Calculations on SnGeSi2O8 [C2] with DFT (PBEsol) yield a lattice constant a of 7.137 Å, a lattice constant b of 7.122 Å, a lattice constant c of 7.250 Å, a density of 3.385 g/cm³, a mean distance to the nearest neighbour of 1.668 Å and a β of the conventional cell of 90.00 °.
Calculations on barium nickel tungstate [Fm-3m, no. 225] (under +6.75% shear between [110] and [001]) with DFT (PBEsol) yield a mean distance to the nearest neighbour of 2.116 Å, a shortest distance from Ba to its first shell of neighbours of 2.769 Å and a longest distance from Ba to its first shell of neighbours of 2.908 Å.
Calculations on zinc blende indium phosphide [F-43m, no. 216] with DFT (PBEsol) yield a shear modulus (Hill average) of 32.08 GPa, a Young's modulus (Hill average) of 82.91 GPa and an energy relative to the R-3m structure of -94.80 meV/atom. Experiment gives it a shear modulus of 34 GPa and a Young's modulus of 86 GPa.
Calculations on zinc blende gallium arsenide [F-43m, no. 216] (+2% strain along the [111] axis, no transverse cell relaxation) with DFT (PBE) yield an energy relative to the unstrained cell of 3.628 meV/atom and a uniaxial stress, positive in tension of 2.386 GPa.
Calculations on SnGeO4 [P-421m, no. 113] with DFT (PBE) yield an energy of formation of -1.59 eV/atom.
Calculations on Hf3SiGe2O12 [P2, no. 3] with MACE-MPA-0 (machine-learned potential) (remark: without LO-TO splitting) yield a top optical phonon of 962 cm-1.
With DFT (PBE), we obtain for E-phase TiNiSi (uniaxial [010] strain of -3%) a lattice constant a of 6.225 Å, a lattice constant b of 3.554 Å, a lattice constant c of 7.096 Å, a density of 5.697 g/cm³, a mean distance to the nearest neighbour of 2.382 Å and a shortest distance from Si to its first shell of neighbours of 2.289 Å. In experiments on TiNiSi (Pnma), a = 6.148, b = 3.67, c = 7.017 Å (diffraction, on the paper's own axes).
Calculations on cubic LaAlO3 [Pm-3m] (-0.75% biaxial strain in the (001) plane) with PET-OMAD-S (machine-learned potential) yield an energy relative to the unstrained cell of 1.382 meV/atom and a mean in-plane stress, positive in tension of -2.725 GPa.
Calculations on HfZrTiN3 [P-3m1, no. 164] (P-3m1-ordered, unlike-pair fraction 33%) with MACE-MPA-0 (machine-learned potential) yield a bulk modulus of 262 GPa.
With MACE-MPA-0 (machine-learned potential), we obtain for Re2MoO9 [Cmmm, no. 65] a shear modulus (Hill average) of 94.05 GPa, a Young's modulus (Hill average) of 236.4 GPa, a Poisson's ratio (Hill average) of 0.257, a longitudinal speed of sound in a polycrystal of 7.196 km/s, a transverse speed of sound in a polycrystal of 4.115 km/s and an elastic Debye temperature of 548.9 K.
With DFT (PBE), we obtain for AlB2-type yttrium diboride a resistivity times mean free path, ρλ (in the basal plane) of 10.48 10⁻¹⁶ Ω m² and a resistivity times mean free path, ρλ (along c) of 14.41 10⁻¹⁶ Ω m².
Calculations on In2AlAsSb2 [Imm2] (at 3 GPa) with HSE06@PBE yield a computed smallest direct gap of 0.841 eV.